Calculations on the F<sub>C</sub> defect (site 4 of 4) in Si<sub>2</sub>C<sub>3</sub> (I-4m2, tetragonal) (1 in 30) with r²SCAN (remark: doubtful: it includes the strain energy of another functional's geometry) yield a substitutional energy of 1.6 eV. With r²SCAN, we obtain for the P<sub>In</sub><sup>0</sup> defect in ordered In<sub>0.5</sub>Ga<sub>0.5</sub>P (P3m1, trigonal) (36-atom cell) a mean outward NN displacement Δr around the defect of -0.098 Å and a maximum displacement of a host atom from its unrelaxed position of 0.251 Å. With WC, we obtain for a (100) slab of Cu<sub>2</sub>BaPAs (I4mm, tetragonal) (4.1 Å film) (remark: doubtful) an electronic DOS in a window of about ±0.2 eV centered on the Fermi energy of 0.347 states/eV per atom. With PBE0, we obtain for ordered CuGa<sub>0.5</sub>Al<sub>0.5</sub>Se<sub>2</sub> (I-4, tetragonal) a computed largest spacing between adjacent energy levels near the Fermi level of 2.566 eV and a computed electronic gap between occupied and empty levels of 2.566 eV. Measurements on CuGa0.5Al0.5Se2 (alloy) find a band gap of 2.21 eV (single crystal, 10 K, from A exciton series, wavelength-modulated reflectivity). With PW91, we obtain for a (0001) slab of beta-Ge<sub>3</sub>N<sub>4</sub> (7.7 Å film) (remark: doubtful: it includes the strain energy of another functional's geometry) a surface energy γ of 2.0 J/m^2. With r²SCAN, we obtain for the W<sub>Ti</sub> defect in B27-TiB (1 in 16) a unit-cell parameter a of 6.081 Å, a lattice constant b of 3.045 Å, a lattice parameter c of 4.551 Å, an average bond length at the dopant site (7 nearest neighbors) of 2.368 Å and a lattice volume change on a per-atom basis of -0.584 %. With MS2, we obtain for SnPb<sub>4</sub>SeS<sub>4</sub> (Imm2, orthorhombic) a computed bandgap energy of 0.3 eV. Calculations on InAgS<sub>2</sub> (Ama2, orthorhombic) with GGA-PBEsol yield a volume per atom of 24 Å^3/atom. Experiment gives InAgS2 (R-3m) a volume of 19.76 Å³/atom (diffraction). With GGA-PBEsol, we obtain for a sheet of Fe8S4Te3Se (remark: doubtful: the cell and its end members may not have kept one structure) a ΔE<sub>mix</sub> vs. isostructural 2D Fe<sub>2</sub>SSe and 2D Fe<sub>2</sub>STe of -0.052 meV per atom. Calculations on the Mn<sub>Zn</sub> defect in ZnCuO<sub>2</sub> (P-4m2, tetragonal) (1 in 8) with GGA-PBE yield a unit-cell parameter a of 3.196 Å and an average bond length at the dopant site (4 nearest neighbors) of 1.735 Å. Calculations on P substituting for Ge (next to 4 Ge) in SiGe7 (P-43m) (1 in 56) with GGA-PBE (remark: doubtful) yield a substitutional energy of 0.1 eV. Calculations on B substituting for C (site 2 of 3) in Zr2W2C3 (R3m) (1 in 12) with r²SCAN yield an electronic DOS in a window of about ±0.4 eV centered on the Fermi energy of 0.350 states/eV per atom. With GGA-PBEsol, we obtain for a (110)-oriented film of CdTe (about 12 Å thick, with S for the outermost Te) an electron affinity (EA) of 4.7 eV. With PBE+D3(BJ), we obtain for the Vac<sub>Al</sub><sup>0</sup> defect (next to 1 As and 3 P) in ordered AlP<sub>0.5</sub>As<sub>0.5</sub> (R3m, rhombohedral) (28-atom cell, from the pure elements) (remark: doubtful: it includes the strain energy of another functional's geometry) an E<sub>form</sub> of 5.1 eV. Calculations on a (100) slab of low cristobalite (SiO<sub>2</sub>) (10.1 Å film) with r²SCAN yield a nearest-neighbor distance averaged over all atoms of 1.575 Å, a slab thickness between the outermost nuclei of 8.693 Å and a shortest nearest-neighbor distance of 1.524 Å. Calculations on In<sub>4</sub>CN<sub>3</sub> (Pm-3m, cubic) with GGA-PBEsol yield a unit-cell parameter a of 4.679 Å, a crystallographic density D<sub>x</sub> of 8.322 g/cm³, a nearest-neighbor distance averaged over all atoms of 2.339 Å and a mean nearest-neighbour (NN) distance of indium for a coordination number of 6 of 2.339 Å. Calculations on rock-salt ZnO (Fm-3m) with GLLB-SC yield a computed bandgap energy of 2.0 eV. When ZnO (wurtzite, P63mc) is measured, the band gap is 3.35 eV (300 K, direct). With PBE+D3(BJ), we obtain for GeSiSO<sub>3</sub> (P1, triclinic) (remark: doubtful: it includes the strain energy of another functional's geometry) a formation energy of -1.7 eV/atom. With WC, we obtain for a (11-20) slab of HgCd<sub>2</sub>S<sub>2</sub>Se (P3m1, trigonal) (6.4 Å film) an ionization potential (IP) of 5.7 eV. Calculations on löllingite (FeAs<sub>2</sub>) with r²SCAN yield a computed bandgap energy of 0.5 eV. Experiment gives FeAs2 (Pnnm) a band gap of 0.2 eV (marcasite, single crystal, electrical resistivity). Calculations on Pt3NiSi4 (P21/m) with r2SCAN+rVV10 yield an electronic DOS in a window of about ±0.4 eV centered on the Fermi energy of 0.253 states/eV per atom. With MACE-MPA-0 (machine-learned potential), we obtain for a neutral O vacancy (site 2 of 3) in Mg6O5S (P2/m) (24-atom cell, from the pure elements) an E<sub>form</sub> of 6.8 eV. Calculations on ordered In<sub>0.5</sub>Ga<sub>0.5</sub>S<sub>0.5</sub>Se<sub>0.5</sub> (R3m, rhombohedral) with r2SCAN+D4 yield a directionally averaged hole effective mass (harmonic mean) of 0.308 m₀. With RPBE, we obtain for the H<sub>i</sub><sup>0</sup> defect in TaSiC<sub>2</sub> (P3m1, trigonal) (32-atom cell, from the pure elements) (remark: doubtful: it includes the strain energy of another functional's geometry) an E<sub>form</sub> of 0.1 eV. With GFN1-xTB (tight binding), we obtain for As substituting for Ge (site 1 of 3) in PbSi4Ge5 (I-4m2) (1 in 25) an electronic DOS in a window of about ±0.4 eV centered on the Fermi energy of 0.123 states/eV per atom. Calculations on the Se<sub>Br</sub> defect in ordered Cs<sub>0.25</sub>K<sub>0.75</sub>Br (Im-3m, cubic) (12.5% Se) with WC yield a total magnetic moment per cell of 1 μ_B and a largest single-site spin moment (m<sub>max</sub>) of 0.866 μ_B. Calculations on NiPdCo (P3m1, trigonal) with RPBE yield an electronic DOS in a window of about ±0.2 eV centered on the Fermi energy of 1.188 states/eV per atom, a mean Fermi velocity ⟨v<sub>F</sub>⟩ of 3.059 10⁵ m/s, an electron spin polarization in an energy window around E<sub>F</sub> of -72.72 % and a largest single-site spin moment (m<sub>max</sub>) of 1.849 μ_B. Calculations on a (001) slab of face-centered cubic Tc (15.5 Å film) with GGA-PBE yield a nearest-neighbor distance averaged over all atoms of 2.678 Å, a slab thickness between the outermost nuclei of 13.31 Å and a shortest nearest-neighbor distance of 2.625 Å. Calculations on PdPtSbBi (P3m1) with GGA-PBE yield an electronic DOS in a window of about ±0.4 eV centered on the Fermi energy of 0.542 states/eV per atom. With GGA-PBE, we obtain for the Vac<sub>S</sub><sup>0</sup> defect (site 1 of 3) in a sheet of ZrHf<sub>2</sub>SeS<sub>5</sub> (36-atom cell, from the pure elements) (remark: doubtful: it includes the strain energy of another functional's geometry) an E<sub>form</sub> of 3.3 eV. With GGA-PBEsol, we obtain for IrRe<sub>3</sub> (I4/mmm, tetragonal) a formation energy of -0.1 eV/atom. With r2SCAN+rVV10, we obtain for Nb<sub>5</sub>TaN<sub>6</sub> (P-62m, hexagonal) an electronic DOS in a window of about ±0.4 eV centered on the Fermi energy of 0.176 states/eV per atom.